Computed values

We ran DFT-r2SCAN on a 2D form of HfSe2Te2Ti and found that its electron work function is 5.07 eV.

When a 2D form of SSb4SeTe4 (Cm) (2 monolayers) is calculated with PET-MAD-S 1.6+D3(BJ) (machine-learned potential), the cleavage energy E_cl is 0.39 J/m².

We ran optB88-vdW on a Va_N⁰ center (next to 3 Mo and 3 Ta) in Mo2N4TaW (P-6m2) (32-atom host supercell) and found that its DOS within ~0.4 eV of E_F is 0.388 states/eV per atom.

When a 2D form of InTe (indium(II) telluride) (R3m) (1L) is calculated with PBEsol+D3(BJ), the valence band maximum below the vacuum level is 5.51 eV.

When CrF6K2Mg (I4/mmm) is calculated with vdW-DF-cx+U, the calculated band gap E_g is 3.18 eV.

We ran DFT-PBEsol on a neutral Al-on-As antisite (site 5 of 6) in Ga5AlAs6 (P3m1) (36-atom cell, from the pure elements) (remark: doubtful) and found that its formation energy is 2.70 eV.

We ran DFT-r2SCAN on a (001)-oriented surface of CdO (cadmium monoxide) (P42/mnm) (5.4 Å thick film) and found that its nearest-neighbor distance averaged over all atoms is 2.141 Å, its film thickness measured between the outermost atomic centers is 3.706 Å and its min. internuclear distance is 2.128 Å.

We ran HSEsol on a 2D form of Sb4SeTe5 (C2/m) (2 monolayers) and found that its calculated minimum direct band gap is 0.649 eV.

We ran PBE+D3 on the (100) surface of rutile SnO2 (P42/mnm) (7.2 Å film) and found that its surface formation energy is 1.33 J/m².

We ran DFT-PBEsol on a Va_O⁰ center (next to 2 Ti) in Ba2TiO4 (dibarium titanate) (I4/mmm) (35-atom host supercell) and found that its mean outward relaxation of the nearest neighbours around the defect is 0.142 Å and its maximum host-atom displacement is 0.142 Å.

When Sb substituting for V in WVS3Se (P3m1) (1 in 4) is calculated with r2SCAN+rVV10, the DOS within ~0.4 eV of E_F is 0.328 states/eV per atom.

We ran PET-OMAD-S (machine-learned potential) on the (010) surface of BiSbTe4 (C2/m) (9.2 Å film) and found that its surface formation energy is 0.25 J/m².

When AlCNW (P3m1) is calculated with PET-OMat-S (machine-learned potential), the elastic stiffness c44 is 30.58 GPa, the polycrystalline Poisson's ratio ν (Hill average) is 0.371, the polycrystalline longitudinal sound velocity is 5.899 km s⁻¹, the transverse elastic wave velocity in the polycrystal is 2.669 km s⁻¹ and the Debye temperature Θ_D from the average sound velocity is 392.1 K.

We ran DFT-PBE on RuSeTe (Pmn21) and found that its hole conductivity effective mass (directional harmonic mean) is 0.582 m_e, its VRH shear modulus G is 72.02 GPa, its modulus of elasticity (Hill average) is 179.2 GPa, its polycrystalline Poisson's ratio ν (Hill average) is 0.244 and its polycrystalline longitudinal sound velocity is 5.127 km s⁻¹.

As measured, MgGeN2 (Pna21) has a band gap of 4.28 eV (film, optical transmittance). When orthorhombic magnesium germanium nitride (Pna21) is calculated with HSE06@PBE, the calculated band gap E_g is 4.09 eV.

When BInN2 (Cm) is calculated with DFT-PBE, the hole conductivity effective mass (directional harmonic mean) is 0.369 m_e and the maximum phonon frequency at Γ (simulation cell) is 1028 cm^-1.

When a neutral V vacancy (site 2 of 3) in TaVN2 (P3) (36-atom cell) is calculated with TPSS, the DOS within ~0.4 eV of E_F is 0.286 states/eV per atom.

We ran DFT-PBEsol on a Va_Si⁰ center (site 6 of 8) in Ge3Si4 (Cm) (supercell of 42 atoms, under silicon-rich conditions) (remark: doubtful: it includes the strain energy of another functional's geometry) and found that its formation energy is 2.62 eV.

We ran DFT-PBEsol on MoSi8W3 (Immm) and found that its V/N is 13.3 Å³/atom.

We ran DFT-PBE on a (001)-oriented surface of C49-titanium disilicide (8.9 Å thick film) and found that its DOS within ~0.2 eV of E_F is 0.345 states/eV per atom.

As measured, bulk Sb2Se1.5Te1.5 (alloy) has an optical gap of 0.09 eV (optical properties). We ran DFT-PBE on a (110)-oriented surface of Sb4Se3Te3 (P-1) (10.5 Å thick film) (remark: doubtful: the cells may differ in a second way, such as a distortion that only some of them made, so their differences needn't come from the stated change) and found that its calculated band gap E_g is 0.00 eV.

We ran DFT (LDA) on an In_Al center in AlC2W3 (P63/mmc) (doped with 25% indium) and found that its DOS within ~0.4 eV of E_F is 0.604 states/eV per atom.

When a (11-20)-oriented surface of C3Si5 (R3m) (4.8 Å thick film) is calculated with DFT-PBE, the DOS within ~0.2 eV of E_F is 0.258 states/eV per atom.

We ran DFT-PBE on the (001) surface of rock-salt TiC (Fm-3m) (13.0 Å film) and found that its nearest-neighbor distance averaged over all atoms is 2.126 Å, its film thickness measured between the outermost atomic centers is 10.91 Å and its min. internuclear distance is 2.077 Å.